First-principles data

AlB2N2P (space group I-4m2), +1.2% biaxial strain in the (001) plane / PET-MAD-S 1.6 (machine-learned potential) / cell volume per atom: 9.5 Å^3/atom
B3 zinc oxide, +2.4% biaxial strain in the (001) plane / PBE+D3 / cell volume per atom: 12.3 Å^3/atom; vs lab value: unstrained ZnO (P63mc): volume 11.80 Å³/atom (diffraction)
LiPN2 (space group I-42d) / PET-OMat-S (machine-learned potential) / cell volume per atom: 9.5 Å^3/atom; vs lab value: volume 9.31 Å³/atom (diffraction)
marcasite-type RuAs2 (space group Pnnm), at 4 GPa / PET-OMat-S+D3(BJ) (machine-learned potential) / cell volume per atom: 16.2 Å^3/atom; vs lab value: RuAs2 (Pnnm) at ambient pressure: volume 16.61 Å³/atom (diffraction)
graphite (carbon) (space group P6_3/mmc), -1.2% biaxial strain in the (0001) plane / rev-vdW-DF2 / cell volume per atom: 8.5 Å^3/atom; vs lab value: unstrained C (P63/mmc): volume 8.82 Å³/atom (diffraction)
rocksalt silver chloride (space group Fm-3m), started as rocksalt / GFN1-xTB (tight binding) / cell volume per atom: 21.7 Å^3/atom; vs lab value: volume 21.33 Å³/atom (diffraction)
rock-salt BaS (space group Fm-3m), +1% biaxial strain in the (001) plane / r2SCAN / cell volume per atom: 33.7 Å^3/atom; vs lab value: unstrained BaS (Fm-3m): volume 32.58 Å³/atom (diffraction)
titanium nitride, +0.8% uniaxial strain along [111] / GFN1-xTB (tight binding) / cell volume per atom: 9.2 Å^3/atom; vs lab value: unstrained TiN (Fm-3m): volume 9.51 Å³/atom (diffraction)
B1 lithium bromide, at 10 GPa / PBEsol / cell volume per atom: 16.0 Å^3/atom; vs lab value: LiBr (Fm-3m) at ambient pressure: volume 20.81 Å³/atom (diffraction)
stannite copper zinc germanium sulfide (space group I-42m) / optB88-vdW / cell volume per atom: 19.4 Å^3/atom
beta-Sn (space group I41/amd), at 6 GPa / PBE / cell volume per atom: 25.7 Å^3/atom; vs lab value: Sn (I41/amd) at ambient pressure: volume 27.05 Å³/atom (diffraction)
A15 SnV3 / MS2 / cell volume per atom: 14.9 Å^3/atom; vs lab value: volume 15.44 Å³/atom (diffraction)
WVSi4 (space group P4/mmm) / PET-OMAD-S (machine-learned potential) / cell volume per atom: 13.0 Å^3/atom
sodium hexafluorophosphate (space group Fm-3m), +4.5% biaxial strain in the (001) plane / r2SCAN (remark: doubtful) / cell volume per atom: 15.6 Å^3/atom; vs lab value: unstrained NaPF6 (Fm-3m): volume 13.79 Å³/atom (diffraction)
D022 Ni3Ta (space group I4/mmm) / PBEsol / cell volume per atom: 11.9 Å^3/atom; vs lab value: volume 12.26 Å³/atom (diffraction)
löllingite (iron diarsenide), -1.5% uniaxial strain along [100] / PBEsol / cell volume per atom: 14.6 Å^3/atom; vs lab value: unstrained FeAs2 (Pnnm): volume 15.19 Å³/atom (diffraction)
hcp rhenium, +2.4% biaxial strain in the (0001) plane / AM05 / cell volume per atom: 14.9 Å^3/atom; vs lab value: unstrained Re (P63/mmc): volume 14.71 Å³/atom (diffraction)
Hg3CdTe4 (space group P-43m) / Stillinger-Weber (force field) / cell volume per atom: 33.8 Å^3/atom
Ni3In2S2 (space group R-3m) / PBE / cell volume per atom: 16.6 Å^3/atom
Mg2CaSb2 (space group P-3m1), +0.5% biaxial strain in the (0001) plane / PBEsol / cell volume per atom: 28.0 Å^3/atom; vs lab value: unstrained Mg2CaSb2 (P-3m1): volume 28.51 Å³/atom (diffraction)
ScAlN2 (space group P-4m2) / PBEsol / cell volume per atom: 12.3 Å^3/atom
ZnCdS2 (space group P-4m2) / PBEsol / cell volume per atom: 21.8 Å^3/atom
scheelite-type potassium pertechnetate / SevenNet-0 (machine-learned potential) / cell volume per atom: 18.3 Å^3/atom; vs lab value: volume 16.99 Å³/atom (diffraction)
K4ClF3 (space group Pm-3m) / LDA / cell volume per atom: 20.9 Å^3/atom
CuBeS2 (space group P-4m2) / LDA / cell volume per atom: 14.9 Å^3/atom
Zn2CaSb2 (space group P-3m1), at 3 GPa / PBEsol / cell volume per atom: 23.5 Å^3/atom; vs lab value: Zn2CaSb2 (P-3m1) at ambient pressure: volume 25.50 Å³/atom (diffraction)
Al6P5N (space group P31m) / PET-OMat-S (machine-learned potential) / cell volume per atom: 18.7 Å^3/atom
Al3NP2 (space group P3m1) / r2SCAN / cell volume per atom: 16.8 Å^3/atom
GaLiGe (space group P6_3mc) / PET-OMAD-S (machine-learned potential) / cell volume per atom: 16.9 Å^3/atom; vs lab value: volume 17.07 Å³/atom (diffraction)
IrLaSi3 (space group I4mm) / r2SCAN / cell volume per atom: 18.2 Å^3/atom; vs lab value: volume 18.04 Å³/atom (diffraction)
Ta2HfC3 (space group I4/mmm) / r2SCAN / cell volume per atom: 11.5 Å^3/atom
AgAl3 (space group Pm-3m) / PBEsol / cell volume per atom: 16.4 Å^3/atom